DFT results

compound, space group, measured, functional, K_0 [GPa]
PdSrLi3, I4mm, -, r2SCAN, 21
Hg2MgSe3, Imm2, -, r²SCAN+rVV10, 52
KNa7Al8Si8O32, P1, -, r2SCAN, 45
Pd7Mn, Fm-3m, -, r2SCAN, 175
Ba2ZnP2O8, C2/m, -, r2SCAN, 67
Co2GeSi, P21, -, r2SCAN, 209
SnZr2C MAX phase, -, -, r2SCAN, 137
TbRh2Ge2, I4/mmm, -, r2SCAN, 146
Sn5S6, C2/m, -, r²SCAN+rVV10, 42
GaCaGe, P63/mmc, -, r2SCAN, 55
B4 MgSe, -, "MgSe (Fm-3m): bulk modulus 62.8 GPa (powder, energy-dispersive X-ray diffraction under pressure)", r2SCAN, 49
SiF4, I-43m, -, r2SCAN, 8